DFT results

Formula	Symmetry	System	Theory	Remark	Result	experiment
ScNbCo4 intermetallic	F-43m	-	AM05	doubtful: it includes the strain energy of another functional's geometry	formation energy from the elements -0.23 eV atom⁻¹	-
Al2B6N5P3	P3m1	-	LAK	doubtful: it includes the strain energy of another functional's geometry	formation energy from the elements -0.56 eV atom⁻¹	-
Pb5GeSe3S3	P4/mmm	-	PET-MAD-S 1.6 (machine-learned potential)	without LO-TO splitting	maximum zone-center phonon frequency (no LO-TO splitting) 197 cm-1	-
hafnium zirconium titanium oxide (HfZr2TiO8)	I4/mmm	-	hybrid DFT (HSE06)	-	theoretical band gap 3.22 eV	-
H2KO6RbS2	P1	+3% uniaxial strain along [001], other dimensions held	PBEsol+D3	-	theoretical band gap 4.83 eV	-
Cs4SSeTe4Tl4	P-1	-	GAM	-	mean atomic volume 47.6 A^3/atom	-
Ag2GeS3	Cc	-1.5% biaxial strain in the (001) plane	hybrid DFT (HSE06)	-	theoretical band gap 1.33 eV	unstrained Ag2GeS3 (Cmc21): band gap 2.04 eV (powder, UV-vis diffuse reflectance)
TaNb5Mo6 intermetallic	Immm	-	SevenNet-0 (machine-learned potential)	-	min. optical phonon freq. at Γ (imag. as negative) 44.61 cm-1	-
F4H2Sr	Fddd	-	DFT (r2SCAN)	-	formation energy from the elements -2.82 eV atom⁻¹	-
strontium iron oxide (Sr2Fe3O5)	Immm	-	MACE-MPA-0 (machine-learned potential)	-	bulk modulus B 94 GPa	-
La3Au2 intermetallic	I4/mmm	-	MS1	-	formation energy from the elements -0.69 eV atom⁻¹	-
CdGePSb	P1	P1 order with 58% unlike pairs	DFT (r2SCAN)	-	formation energy from the elements -0.04 eV atom⁻¹	-
C6H4N2O4	P21/c	-	rVV10	-	theoretical smallest direct gap 2.330 eV	-
NbWS4	Cm	-	rev-vdW-DF2	-	mean atomic volume 18.4 A^3/atom	-
MoO6RbTe	P312	-	r2SCAN-L	-	N(E) within ~0.4 eV of E_F 0.186 states/eV per atom	-
manganese iron gallium oxide (Mn6FeGaO2)	Fm-3m	-	LDA+U	-	N(E) within ~0.2 eV of E_F 0.575 states/eV per atom; spin polarization near the Fermi level 2.11 %; maximum local spin moment 3.966 μ_B	-